CoNi4Al5 in P3m1 (-3.6% biaxial strain in the (0001) plane) was studied in MACE-MPA-0 (machine-learned potential), where its energy relative to the unstrained cell equals 27.63 meV/atom and its mean in-plane stress, positive in tension equals -10.38 GPa. Within PBEsol, delafossite silver aluminum oxide in R$\bar{3}$m, rhombohedral (+1.5% axial strain in the [11$\bar{2}$0] direction) is found to have a volume of 11.1 Å³ per atom. In experiments on unstrained AgAlO2 (P63/mmc), the volume is 11.09 Å³/atom (diffraction). tetragonal Ca1 Mn1 P2 Rh1 in I$\bar{4}$m2, tetragonal was studied in r2SCAN, where its density of states within about 0.2 eV of the Fermi level equals 0.369 states/eV per atom. Within HSE06, stannite Cu$_2$HgGeS$_4$ ((110) in-plane biaxial strain of -2%) is found to have a lattice constant a of 5.507 Å, a lattice constant c of 10.39 Å, a density of 5.574 g/cm³, a mean distance to the nearest neighbour of 2.286 Å, a shortest distance from Hg to its first shell of neighbours of 2.536 Å and a longest distance from Hg to its first shell of neighbours of 2.557 Å. In the lab, unstrained Cu2HgGeS4 (I-42m) shows a = 5.48, c = 10.532 Å (powder X-ray diffraction). In the lab, unstrained Cu2HgGeS4 (stannite, I-42m) shows a density of 5.53 g/cm³ (300 K, X-ray). SnGeSi2O8 in Pm was studied in MACE-MPA-0 (machine-learned potential), where its formation energy equals -2.20 eV per atom. Within LDA, hexagonal Ga2 S1 Te1 in P$\bar{6}$m2, hexagonal (ordered, space group P3m1, 0% unlike pairs) is found to have a formation energy of -0.45 eV per atom. Within B1WC, triclinic Cl12 Re1 Te2 in P$\bar{1}$, triclinic is found to have a largest spin moment on one atom of 2.405 μB. orthorhombic Ga1 N1 Ti3 in Cmcm, orthorhombic was studied in r2SCAN, where its formation energy equals -1.19 eV per atom. monoclinic Br1 Cl1 I2 N4 Zr4 in C2, monoclinic was studied in r2SCAN+D3(BJ), where its volume equals 23.1 Å³ per atom. Within HSE12s, trigonal S6 Sn1 Ta1 V1 in P$\bar{3}$1m, trigonal (remark: not the ground state) is found to have a calculated band gap of 0.00 eV. trigonal C3 Hf1 Nb1 W1 in P3m1, trigonal was studied in HSE06, where its calculated band gap equals 0.00 eV. Within PET-OMat-S (machine-learned potential), rhombohedral Ag3 Cu3 In2 in R$\bar{3}$m, rhombohedral ((10$\bar{1}$0) in-plane biaxial strain of -3%) is found to have a volume of 16.4 Å³ per atom. Within rSCAN, cubic Ca3 Ge1 O5 in P$\bar{4}$3m, cubic is found to have a hole mass (harmonic mean over directions) of 2.186 m_e. rhombohedral Ca1 Ge2 Pt1 in R$\bar{3}$m, rhombohedral was studied in MACE-MPA-0 (machine-learned potential), where its bulk modulus equals 65 GPa. Within SevenNet-l3i5 (machine-learned potential), hexagonal Ru2 Te1 in P6$_3$/mmc, hexagonal is found to have an elastic constant C44 of 53.99 GPa, a Poisson's ratio (Hill average) of 0.429, a longitudinal speed of sound in a polycrystal of 4.302 km/s, a transverse speed of sound in a polycrystal of 1.518 km/s and an elastic Debye temperature of 194.2 K. Within HSE06, SrO2 in I4/mmm (at 3 GPa) is found to have a calculated band gap of 4.59 eV.